{"formula": "CaAuGa", "sg": "No. 62", "xc": "GGA-PBE", "total magnetic moment per atom [μB per atom]": 0.0}
{"formula": "MnCl2F", "sg": "C2/c", "xc": "r2SCAN+U+rVV10", "transport spin polarization for the optimal current direction [%]": 0.0, "maximum altermagnetic spin splitting [eV]": 0.00, "average altermagnetic spin splitting [eV]": 0.000, "energy of the lowest non-altermagnetic order relative to the lowest altermagnetic order [meV per magnetic atom]": -82.2}
{"formula": "AgF4", "sg": "No. 148", "xc": "GGA-PBE", "ΔEf [eV per atom]": -0.8}
{"formula": "TlBAs2", "sg": "No. 122", "xc": "r²SCAN", "volume [Å3/atom]": 20}
{"formula": "Cs2HgGePo4", "sg": "I-42m", "xc": "r2SCAN+rVV10", "bulk elastic modulus [GPa]": 18}
{"formula": "CuAlTe2", "sg": "No. 122", "xc": "r²SCAN", "electronic part of the relative permittivity at the r²SCAN level": 8.50}
{"formula": "AuWS2", "sg": "No. 194", "xc": "GGA-PBE", "ΔEf [eV per atom]": -0.4}
{"formula": "Hg2Be2V2F13", "sg": "No. 2", "xc": "r2SCAN+U", "ΔEf [eV per atom]": -2.8}
{"formula": "Ga2HfO5", "sg": "Cmcm", "xc": "HSE", "theoretical smallest direct band-gap energy Eg,dir [eV]": 5.28}
{"formula": "Cu2ZnSnS4", "sg": "I-4", "xc": "HSE", "ΔEf [eV per atom]": -0.6, "lab value": "formation enthalpy = -468 kJ/mol (at 298 K, by reaction calorimetry from simple sulphides)"}
{"formula": "CsTaB2O6", "sg": "P-1", "xc": "r²SCAN", "volume [Å3/atom]": 14, "lab value": "CsTaB2O6 (Pmn21): volume = 14.41 Å³/atom (diffraction)"}
{"formula": "WO2I2", "sg": "I4/mmm", "xc": "GGA-PBE", "ΔEf [eV per atom]": -1.3}
{"formula": "CdSbS2Cl", "sg": "No. 62", "xc": "r²SCAN", "bulk elastic modulus [GPa]": 36}
{"formula": "Nd2CoMnO6", "sg": "No. 11", "xc": "HSE", "remark": "4f levels left out", "HSE06 band gap [eV]": 0.00}
{"formula": "WMn2B2", "sg": "No. 136", "xc": "r²SCAN", "total magnetic moment per atom [μB per atom]": 0.9}
{"formula": "ThPt3B", "sg": "P4mm", "xc": "r²SCAN", "bulk elastic modulus [GPa]": 201}
{"formula": "NbS4", "sg": "No. 2", "xc": "HSEsol", "ΔEf [eV per atom]": -0.8}
{"formula": "K4FeO3", "sg": "No. 146", "xc": "r2SCAN+rVV10", "ΔEf [eV per atom]": -1.4}
{"formula": "Ce2Ir6B3", "sg": "No. 25", "xc": "GGA-PBE", "volume [Å3/atom]": 14}
{"formula": "CuMn2F6", "sg": "P1", "xc": "r2SCAN+U", "ΔEf [eV per atom]": -2.5}
{"formula": "Be2NF", "sg": "No. 166", "xc": "AFQMC on cohesion (against r2SCAN)", "ΔE_coh (AFQMC − DFT) [eV per atom]": -0.13}
{"formula": "Rb2Si2O5", "sg": "P21/c", "xc": "r2SCAN+rVV10", "bulk elastic modulus [GPa]": 30}
{"formula": "LiCrSe2", "sg": "P-3m1", "xc": "r²SCAN", "ΔEf [eV per atom]": -1.1}
{"formula": "ThPdPb", "sg": "P-62m", "xc": "r²SCAN", "crystal density [g cm⁻³]": 12.28, "E_hull (compound itself excluded from the hull) [meV/atom]": 154, "cohesive energy Ec [eV per atom]": 4.95, "N(EF) [per eV per atom]": 0.51}
{"formula": "Sr2CaMgSi2", "sg": "No. 129", "xc": "LAK", "ΔEf [eV per atom]": -0.4}
{"formula": "CsK2Ag3Sb2", "sg": "R-3m", "xc": "HSE", "theoretical smallest direct band-gap energy Eg,dir [eV]": 1.59}
{"formula": "NiAs-type MnSe", "sg": "P63/mmc", "xc": "r2SCANh", "theoretical E_gap [eV]": 2.1, "lab value": "MnSe (NaCl type, Fm-3m): band gap = 2.5 eV"}
{"formula": "Mn4Rh", "sg": "No. 87", "xc": "GGA-PBE", "net magnetisation μ0M calculated with the PBE functional [T]": 0.00}
{"formula": "Y2PBr2", "sg": "P-3m1", "xc": "r2SCAN+rVV10", "ΔEf [eV per atom]": -2.0}
{"formula": "Rb3TaS4", "sg": "No. 62", "xc": "r2SCAN+rVV10", "volume [Å3/atom]": 31}
{"formula": "LiCo2VS4", "sg": "No. 42", "xc": "r²SCAN", "volume [Å3/atom]": 20}
{"formula": "Tl2Sn(BO3)2", "sg": "No. 166", "xc": "HSE", "ΔEf [eV per atom]": -1.8}